Formula	Symmetry	Case	measured	Method	Remark	Result
rhombohedral Li₄PCl	R3̄m, No. 166	-	-	MACE-MPA-0+D3(BJ) (machine-learned potential)	-	frequency of the lowest Γ-point optical mode (negative values denote imaginary frequencies) 85.65 1/cm
Ti2WSi6	C222	neutral W vacancy, 36-atom cell, from the pure elements	-	MACE-MPA-0 (machine-learned potential)	-	defect formation enthalpy ΔHf 3.42 eV
orthorhombic Fe₅Ni	Cmmm, No. 65	-	-	EAM (force field)	without LO-TO splitting	highest phonon wavenumber at q = 0 (without LO–TO splitting) 312 1/cm
NbAs	I41md	(100) surface, 6.9 Å film	-	DFT (PBEsol)	-	E_vac − EF 4.63 eV
SrScIr4	F-43m	neutral Ir-on-Sc antisite, 24-atom cell, from the pure elements	-	DFT (PBE)	doubtful: it includes the strain energy of another functional's geometry	defect formation enthalpy ΔHf 4.40 eV
orthorhombic PtCu₂	Immm, No. 71	-	-	RPBE	-	average DOS within approximately ±0.2 eV of the Fermi level 0.412 states/eV per atom; mean carrier speed at the Fermi energy 6.443 10⁵ m/s
Ga2AlSbAs2	P3m1	-	-	DFT (PBEsol)	-	mean atomic volume 24.9 Å3/atom
defect stannite ZnIn2Se4	I-42m	(101) surface, 5.2 Å film	-	DFT (PBE)	-	valence band maximum below the vacuum level 6.20 eV
tetragonal CoPtPdNi (110)	P4mm, No. 99	3.8 Å slab	-	DFT (PBEsol)	-	E_vac − EF 5.25 eV
M-yttrium niobate (010)	-	16.4 Å slab	-	DFT (PBEsol)	-	electron affinity 3.84 eV
hexagonal MoSeTe	P6̄m2, No. 187	neutral Mo-site vacancy (VMo) (next to 6 Se), 24-atom simulation cell	-	rev-vdW-DF2	-	average outward displacement of the defect's nearest neighbors 0.017 Å; maximum change in position of a host atom 0.045 Å
Si7CGe6	R3m	neutral Si vacancy (site 3 of 7), 42-atom cell, from the pure elements	-	PET-OMAD-S (machine-learned potential)	-	defect formation enthalpy ΔHf 0.84 eV
zinc-blende indium arsenide	-	-	volume 27.79 Å³/atom (diffraction)	PBE+D3(BJ)	-	mean atomic volume 28.4 Å3/atom
Cd2Zn3S4Se	Cm	neutral Cd vacancy (site 2 of 2), 30-atom cell, from the pure elements	-	PET-OMat-S (machine-learned potential)	-	defect formation enthalpy ΔHf 3.40 eV
ZrSn2GeSi2N8	Pm	-	-	DFT (PBEsol)	-	electron effective mass m* 0.29 m0
InAlNSb	P3m1	(11-20) surface, 5.8 Å film	-	WC	-	γ_surf 0.48 J m⁻²